Calculated properties

Compound & Space group & System & Functional & Remark & Result & measured \\
\hline
Ca$_2$CuNiIn$_4$ & Amm2 & - & MACE-MPA-0 (machine-learned potential) & - & incompressibility 49 GPa & - \\
MgGeAs$_2$O$_8$ & C2/m & - & r²SCAN & - & formation energy -1.73 eV atom⁻¹ & - \\
Ti$_2$Ag & I4/mmm & uniaxially strained by -1.5% along [001] & LAK & - & electronic DOS in a window of about ±0.2 eV centered on the Fermi energy 0.535 states/eV per atom; average electron speed at the Fermi level 3.959 10⁵ m/s & - \\
CuAl$_4$InO$_8$ & R3m & with the lattice vectors of CuAl$_4$GaO$_8$ & SevenNet-0 (machine-learned potential) & - & wavenumber of the lowest-lying optical phonon at the Brillouin zone centre (negative if imaginary) 91.24 cm-1 & - \\
MgCd2S2Te & P3m1 & +4.5% biaxial strain in the (0001) plane & r²SCAN & - & volume per atom 29.2 Å3/atom & - \\
SrMgSe2 & R3m & - & HSE & - & theoretical energy band gap 3.02 eV & - \\
Ta$_3$Cr$_2$ & R-3m & - & PET-OMat-S (machine-learned potential) & - & incompressibility 203 GPa & - \\
LiVCoAl & F-43m & biaxially strained by +1.2% in the (001) plane & PBEsol+DMFT & - & highest long-lived on-site d-electron moment in the paramagnetic (PM) phase 0.083 Bohr magnetons; max. instantaneous d moment 1.946 Bohr magnetons & - \\
15R-ZnS & R3m & +3.6% uniaxial strain along [11-20] & HSE & - & theoretical energy band gap 3.30 eV & unstrained ZnS (sphalerite, F-43m): band gap = 3.7 eV (0 K) \\
Sc$_2$HfN$_2$ & Immm & - & r2SCAN+rVV10 & - & volume per atom 13.8 Å3/atom & - \\
Zn6S3Se2Te & P-4m2 & - & PET-OMat-S (machine-learned potential) & - & incompressibility 59 GPa & - \\
MoAu$_2$Ag & P4/mmm & - & HISS+SOC & - & electronic DOS in a window of about ±0.2 eV centered on the Fermi energy 0.460 states/eV per atom; average electron speed at the Fermi level 4.907 10⁵ m/s & - \\
Cs$_2$Ag$_2$TiS$_4$ & C222 & - & HISS & - & theoretical energy band gap 2.75 eV & Cs2Ag2TiS4 (P42/mcm): band gap = 2.44 eV (optical absorption) \\
Ga$_2$STe$_2$ & Imm2 & - & HSE & - & theoretical energy band gap 2.40 eV & - \\
Ag$_2$ZnGeSe$_2$S$_2$ & C2 & - & r²SCAN & - & crystallographic density D$_x$ 5.198 g/cm3; average nearest-neighbor distance 2.362 Å; a-axis lattice constant 13.48 Å; length of lattice vector b 5.438 Å; c lattice constant 5.481 Å; β (conventional cell) 113.7 ° & - \\
CsKTe & R-3m & - & GGA-PBEsol & - & Hill-averaged shear modulus G$_H$ 5.34 GPa; VRH-averaged elastic modulus E 13.96 GPa; single-crystal elastic constant C11 18.16 GPa; single-crystal elastic constant C12 8.01 GPa; single-crystal elastic constant C13 9.02 GPa & - \\
CdHg$_6$Te$_7$ & R3m & with the lattice vectors of MgHg$_6$Te$_7$ & HISS & - & theoretical energy band gap 0.42 eV & - \\
Cs$_3$La$_3$Te$_2$S$_4$ & P1 & - & r²SCAN & - & mean electronic dielectric constant ε$_∞$ 4.717; long-wavelength refractive index n$_∞$ averaged over polarisation directions 2.172 & - \\
B2NP & I-42d & - & SOGGA11 & - & volume per atom 8.4 Å3/atom & - \\
ScGa$_2$AlO$_6$ & R-3 & - & GGA-PBEsol & doubtful & directionally averaged hole effective mass (harmonic mean) 2.382 mₑ & - \\
CuSc2CrO6 & C2/m & - & SOGGA & - & magnetization M 0.11 Bohr magnetons per atom & - \\
In$_3$Ga$_2$B$_2$P$_7$ & R3m & - & HSE & - & volume per atom 20.0 Å3/atom & - \\
Cs$_2$H$_2$SSe & Pm & with the lattice vectors of Rb$_2$H$_2$SSe & r²SCAN & - & mean electronic dielectric constant ε$_∞$ 3.060; long-wavelength refractive index n$_∞$ averaged over polarisation directions 1.749 & - \\
As2SSe2 & R-3m & - & SevenNet-l3i5+D3(BJ) (machine-learned potential) & without LO-TO splitting & highest phonon wavenumber at q = 0 (without LO–TO splitting) 267 cm-1 & - \\